crystal & space group & system & method & remark & result & lab value \\
\hline
Cd$_2$Sn$_2$SiO$_8$ & C2/m & under 7.5 GPa & r2SCAN meta-GGA & - & cell length a 12.70 Å; lattice parameter b 3.086 Å; c lattice constant 9.729 Å; ρ$_{calc}$ 6.564 g/cm3; mean NN distance 1.925 Å; shortest Sn–neighbor distance in the first coordination shell 1.948 Å & - \\
KZnSbBr$_2$Cl$_4$ & C2 & - & DFT (PBEsol) & - & E$_f$ -1.19 eV per atom & - \\
La$_2$CoCrO$_6$ & R-3 & - & DFT (PBEsol) & - & cell length a 5.441 Å; c lattice constant 12.96 Å; ρ$_{calc}$ 7.269 g/cm3; mean NN distance 2.018 Å & - \\
Co3As & Pm-3n & - & MS-PBEl & - & D(E) averaged from about 0.2 eV below to about 0.2 eV above E$_F$ 0.713 states/eV per atom; degree of spin polarisation around E$_F$ -69.04 %; largest atomic spin magnetic moment 1.602 Bohr magnetons & - \\
Ta$_3$P$_4$ & Immm & - & rev-vdW-DF2 & - & calculated electronic band gap 0.00 eV & - \\
Tl$_3$ClBr$_2$ & P-3m1 & - & SCAN+rVV10 & doubtful & directional harmonic mean hole mass ⟨1/m$_h$*⟩⁻¹ 0.407 m₀ & - \\
NiIr$_2$Se$_4$ & C2/m & [001] axis strained uniaxially by -1.6% & r2SCAN meta-GGA & - & volume 18.2 A^3/atom & - \\
C$_{10}$H$_9$N$_3$ & P-1 & - & DD-RSH-CAM & - & calculated electronic band gap 5.20 eV & - \\
Sr$_2$FeTaO$_6$ & Fm-3m & - & DFT (PBEsol) & - & volume 12.5 A^3/atom & Sr2FeTaO6 (P21/c): volume 12.57 Å³/atom (diffraction) \\
ZnIrBr$_6$ & P-3 & - & DFT (PBEsol) & - & volume 25.6 A^3/atom & - \\
Hf$_2$NbSe$_3$Te$_3$ & P3m1 & +2% (0001) biaxial strain, out-of-plane dimension fixed & rev-vdW-DF2 & - & D(E) averaged from about 0.2 eV below to about 0.2 eV above E$_F$ 0.464 states/eV per atom; average in-plane stress (σ$_{xx}$ + σ$_{yy}$)/2 (tensile > 0) 2.304 GPa & - \\
Au2AlGaSe4 & I-4 & - & r2SCAN meta-GGA & - & E$_f$ -0.47 eV per atom & - \\
Al$_4$CO$_4$ & Cmc2$_1$ & strained +6.75% in shear between [010] and [100] & r2SCAN meta-GGA & - & calculated smallest valence-to-conduction band gap at the same k-point 4.332 eV & - \\
Co$_2$As & I4/mmm & - & DFT (PBEsol) & - & G$_{Hill}$ 88.36 GPa; Young's modulus (Voigt–Reuss–Hill average) 231.9 GPa; max. Γ phonon freq. (computed cell) 330.6 cm^-1; Hill-averaged Poisson ratio 0.312; longitudinal wave speed c$_L$ in a polycrystal 6.153 km/s; polycrystalline shear wave velocity 3.215 km/s & - \\
ordered SrCuCrTe$_{0.5}$S$_{2.5}$ & Pm & - & SCAN+rVV10 & - & largest atomic spin magnetic moment 3.055 Bohr magnetons & - \\
MgGeO$_3$ & P2$_1$/m & under 2 GPa & HSE06+D3 & - & first-shell O bond distance (max.) 1.773 Å; ΔV/V$_0$ -4.024 % & - \\